| Compound | Space group | System | experiment | Functional | Remark | Result |
|---|---|---|---|---|---|---|
| Na3InF6 | Fm-3m | - | - | DFT-HSE06 | - | theoretical lowest direct band-gap energy E_dir 7.005 eV |
| La5Pb3 | P63/mcm | - | - | DFT-r2SCAN | - | density of electronic states g(E) within roughly 0.4 eV on either side of the Fermi level 0.882 states/eV per atom |
| wurtzite BN | - | - | BN (hexagonal (layered), P63/mmc): smallest direct gap = 6.42 eV (film, 300 K, photocurrent excitation spectroscopy) | GLLB-SC | - | theoretical lowest direct band-gap energy E_dir 10.87 eV |
| HfNb5CN5 | P3m1 | - | - | DFT (LDA) | - | density of electronic states g(E) within roughly 0.4 eV on either side of the Fermi level 0.393 states/eV per atom |
| NaCl-type AgI | - | - | AgI (P6mm): volume = 34.45 Å³/atom (diffraction) | PBE+D3 | - | average volume per atom 27.9 Å³ per atom |
| TiSiC2 | P3m1 | uniaxial strain ∥ [0001]: -0.5% | - | DFT-PBEsol | - | theoretical energy band gap 1.04 eV |
| CoCuSi4 | R-3m | - | - | DFT-PBEsol | - | average volume per atom 13.4 Å³ per atom |
| WP | P-6m2 | - | WP (Pnma): volume = 14.39 Å³/atom (diffraction) | PET-OMAD-S (machine-learned potential) | - | average volume per atom 14.2 Å³ per atom |
| CoNiSi4 | P4/mmm | uniaxial strain ∥ [100]: -2.4% | - | DFT-PBE | - | density of electronic states g(E) within roughly 0.2 eV on either side of the Fermi level 0.176 states/eV per atom |
| Sr3Ge2As4 | P21/c | (001) biaxial strain, ε = +1% | - | DFT-PBEsol | - | distance from Sr to its farthest first-shell neighbor 3.694 angstrom; ε⊥ (normal to the (001) plane) -0.886 % |
| MnMoSi2 | P21 | - | - | DFT-PBE | - | average of the 13 shortest interatomic distances from the Si site 2.724 angstrom |
| MoSSe | P3m1 | - | - | optB88-vdW | - | GH 29.75 GPa; Hill-averaged Young's modulus 73.68 GPa; C11 146.5 GPa; C12 6.10 GPa; C13 28.30 GPa; C33 47.61 GPa |
| CdHgSTe | P3m1 | uniaxial strain ∥ [0001]: -1.2% | - | MACE-MPA-0 (machine-learned potential) | - | average volume per atom 31.5 Å³ per atom |
| PdNi2 | Immm | - | - | vdW-DF2 | - | theoretical energy band gap 0.00 eV |
| SnGe3O8 | Cmmm | uniaxial strain ∥ [001]: -3% | - | DFT-PBE | without LO-TO splitting | highest Γ-point phonon frequency 778 cm⁻¹ |
| inverse perovskite Sc3AlC | - | - | - | DFT-r2SCAN | - | density of electronic states g(E) within roughly 0.2 eV on either side of the Fermi level 0.132 states/eV per atom; GH 89.91 GPa; Hill-averaged Young's modulus 209.9 GPa; C11 232.5 GPa; C12 41.46 GPa; C44 86.37 GPa |
| Tl4O3 | - | sheet, -1% biaxial strain in its plane | - | HSE06@PBE | - | E_vac − E_CBM 3.47 eV |
| VSe2 | - | two-dimensional (2D) nanosheet | - | HSEsol | doubtful: this k-mesh is coarse for a metal | work function 5.10 eV |
| Sn2GeSiO8 | C2 | (001) biaxial strain, ε = -0.5% | - | DFT-PBE | - | theoretical energy band gap 2.67 eV |
| Sb2O3 | Fd-3m | - | - | rev-vdW-DF2 | - | lowest ω_opt(Γ) (< 0 if imaginary) 56.39 cm⁻¹ |
| MnFePdNi5 | P4/mmm | - | - | DFT-PBEsol | - | a-axis length 3.584 angstrom; cell parameter along the c axis 7.091 angstrom; density 9.308 g/cm^3; mean distance to the closest neighbouring atom 2.500 angstrom |
| SnSiO4 | P2 | - | - | PBEsol+D3 | - | me* 0.46 m_0 |
| YPb2TaO6 | Amm2 | uniaxial strain ∥ [010]: +4.5% | - | r2SCAN+rVV10 | - | lowest ω_opt(Γ) (< 0 if imaginary) 40.99 cm⁻¹ |
| Sr2RuSnO6 | I4/m | - | - | DFT-HSE06 | - | magnetization M 0.20 μ_B/atom |